When Ta2V3 (space group Fmmm) (at 4 GPa) is calculated with DFT-HSE06, the theoretical E_gap is 0.00 eV.
We ran PBE0+SOC on Na₂TiSe₃ (space group Imm2) and found that its theoretical E_gap is 3.16 eV.
We ran DFT-r2SCAN on MgTiAu₂ (space group P6₃/mmc) and found that its theoretical E_gap is 0.00 eV.
We ran HSE06+D3(BJ) on AgNCS (space group P21/m) and found that its theoretical E_gap is 3.09 eV. Measurements on AgNCS (C2/c) find a band gap of 3.4 eV (powder, nanostructure, diffuse reflectance).
When VW (space group Fd-3m) is calculated with HISS, the theoretical E_gap is 0.00 eV.
When CaCu₄P₂ (space group R3̄m) (+1% biaxial strain in the (0001) plane, other dimensions held) is calculated with HISS, the theoretical E_gap is 0.00 eV.
When K₂PtS₂ (space group Immm) (+1% biaxial strain in the (010) plane) is calculated with TASK, the theoretical E_gap is 1.86 eV.
When Pd₃Se₂ (space group R32) is calculated with PBEsol+SOC, the theoretical E_gap is 0.00 eV.
We ran HISS on In2Ge2Ga2TeSe5 (space group Amm2) and found that its theoretical E_gap is 0.00 eV.
We ran rev-vdW-DF2 on Ga₂MoWO₈F₂ (space group P4̄m2) (-1.6% uniaxial strain along [100]) and found that its theoretical E_gap is 3.35 eV.
We ran DFT-PBEsol on InAlPAs (space group Pmm2) and found that its theoretical E_gap is 0.85 eV.
When ZrMoSe₃Te (space group P3m1) (+0.5% biaxial strain in the (0001) plane) is calculated with DFT-HSE06, the theoretical E_gap is 0.00 eV.
When K₃RbBeAs₂ (space group R3m) is calculated with PBEsol0, the theoretical E_gap is 2.08 eV.
When In3GaP4 (space group R3m) is calculated with DFT-HSE06, the theoretical E_gap is 1.29 eV. Measurements on In0.75Ga0.25P (P63mc) find a band gap of 1.6 eV (nanostructure, 10 K, photoluminescence assigned to band-to-band emission).
We ran HSEsol on Cu2ZnSnS4 (space group P-42m) (-3.6% biaxial strain in the (001) plane) and found that its theoretical E_gap is 1.14 eV.
When SnGe₂SiTe₈ (space group P4̄) is calculated with DFT-HSE06 (remark: doubtful: it relaxed to a cell whose proportions differ from the given one's by over 8%), the theoretical E_gap is 1.28 eV.
When Ga₂AlAs₃ (space group P3m1) (+3.6% biaxial strain in the (0001) plane) is calculated with DFT-HSE06, the theoretical E_gap is 0.85 eV.
When Mg₂La₂Pd (space group I4/mmm) (+1.5% biaxial strain in the (001) plane) is calculated with HSEsol, the theoretical E_gap is 0.00 eV.
When ZnCd₃SSeTe₂ (space group Cm) is calculated with DFT-HSE06, the theoretical E_gap is 1.41 eV.
We ran DFT-HSE06 on Zr₂RuRh (space group Fm3̄m) and found that its theoretical E_gap is 0.00 eV.
We ran optB86b-vdW on Ga₃AlNAs₃ (space group Pm) (-0.5% biaxial strain in the (001) plane) and found that its theoretical E_gap is 0.00 eV.
When Ag₆Si (space group C2/m) is calculated with r²SCAN+SOC, the theoretical E_gap is 0.00 eV.
We ran DFT-HSE06 on Ti3Hf (space group Amm2) and found that its theoretical E_gap is 0.00 eV.
We ran DFT-HSE06 on Hg₃Se₂Cl₂ (space group I2₁3) and found that its theoretical E_gap is 2.90 eV. Experimentally, it has a band gap of 3.2 eV (diffuse reflectance).